K₄MgCr₂F₁₁ (potassium magnesium chromium fluoride) (space group Pmma)
functional: r²SCAN+U
formation energy: -3.2 eV atom⁻¹

RbNpF₆ (rubidium neptunium fluoride) (space group Fm3̄m)
functional: r2SCAN
formation energy: -3.5 eV atom⁻¹

TaV₄P₅ (tantalum vanadium phosphide) (space group P6̄m2)
functional: r2SCAN
formation energy: -0.9 eV atom⁻¹

CaNi2P2 (space group I4/mmm)
functional: PBE
formation energy: -0.9 eV atom⁻¹

AgTe3 (space group C2)
functional: r2SCAN
formation energy: 0.0 eV atom⁻¹

Ba₂Se₄Si (space group P2₁/m)
functional: r2SCAN
formation energy: -1.7 eV atom⁻¹

GdLuCu₂Se₄ (gadolinium lutetium copper selenide) (space group P2₁/m)
functional: r²SCAN+rVV10
formation energy: -1.4 eV atom⁻¹

CsFeCrF7 (space group P21)
functional: r²SCAN+rVV10
formation energy: -3.0 eV atom⁻¹

Ni₃TeO₆ (nickel orthotellurate) (space group R3)
functional: r2SCAN
formation energy: -1.2 eV atom⁻¹
lab value: formation enthalpy -1265 kJ/mol (powder, 298 K, transpiration vapour pressure)

rock-salt strontium sulfide (space group Fm3̄m)
functional: r2SCAN
formation energy: -2.5 eV atom⁻¹
lab value: formation enthalpy -108 kcal/mol (298 K)

intermetallic Li₂Cu₂In (space group P4₁2₁2)
functional: r2SCAN
formation energy: -0.1 eV atom⁻¹

Na₂MoO₃ (sodium molybdenum oxide) (space group C2/m)
functional: r2SCAN
formation energy: -1.9 eV atom⁻¹

Na₄HgAs₂ (sodium mercury arsenide) (space group R3̄m)
functional: r2SCAN
formation energy: -0.5 eV atom⁻¹

L21 Mn₂SiV
functional: r2SCAN
formation energy: -0.4 eV atom⁻¹

SrMgMn₂Ge₂ (strontium magnesium manganese germanide) (space group P4/nmm)
functional: r2SCAN
formation energy: -0.4 eV atom⁻¹

Li2VRhAs2 (space group P-4m2)
functional: r2SCAN
formation energy: -0.7 eV atom⁻¹

vacancy-ordered double perovskite rubidium hexachloropalladate
functional: HSEsol
formation energy: -1.3 eV atom⁻¹

La3Rh9Ga2Ge4 (space group P-62m)
functional: r2SCAN
formation energy: -0.9 eV atom⁻¹

intermetallic UTc₂Al (space group Fm3̄m)
functional: PBE
formation energy: -0.2 eV atom⁻¹

TlOF (thallium oxyfluoride) (space group Cmcm)
functional: r²SCAN+rVV10
formation energy: -1.3 eV atom⁻¹

W₄MnB₅ (tungsten manganese boride) (space group Cmcm)
functional: r2SCAN
formation energy: -0.4 eV atom⁻¹

V₅F₁₂ (vanadium fluoride) (space group C2/m)
functional: r²SCAN+U
formation energy: -3.1 eV atom⁻¹

FeO₆RhSb (space group P4₂nm)
functional: r²SCAN+U
formation energy: -1.4 eV atom⁻¹

Nb9C8S2 (space group R-3m)
functional: PBE
formation energy: -0.6 eV atom⁻¹

Li₆CuFe₂O₁₀ (lithium copper iron oxide) (space group P1̄)
functional: r²SCAN+U
formation energy: -1.4 eV atom⁻¹

orthorhombic InS (space group Pnnm)
functional: r²SCAN+rVV10
formation energy: -0.7 eV atom⁻¹
lab value: formation enthalpy -138.1 kJ/mol (298.15 K)

rutile germanium dioxide (space group P4₂/mnm)
functional: PBE
formation energy: -1.6 eV atom⁻¹
lab value: formation enthalpy -580.2 kJ/mol (crII, 298.15 K)

B6P (space group R-3m)
functional: r2SCAN
formation energy: -0.3 eV atom⁻¹
lab value: formation enthalpy -129.7 kJ/mol (298 K, from white phosphorus; uncertainty up to 25 kcal/mol; assumed Debye temperature used, vapour equilibrium)

Hg₃WO₆ (mercury tungsten oxide) (space group R3̄)
functional: r2SCAN
formation energy: -1.0 eV atom⁻¹

TiVO₄ (titanium vanadium oxide) (space group P2₁)
functional: r²SCAN+rVV10
formation energy: -3.0 eV atom⁻¹

chalcopyrite CuGaS2 (space group I-42d)
functional: HSE06
formation energy: -0.7 eV atom⁻¹

Cs₂KGdH₆ (cesium potassium gadolinium hydride) (space group Fm3̄m)
functional: PBE
formation energy: -0.3 eV atom⁻¹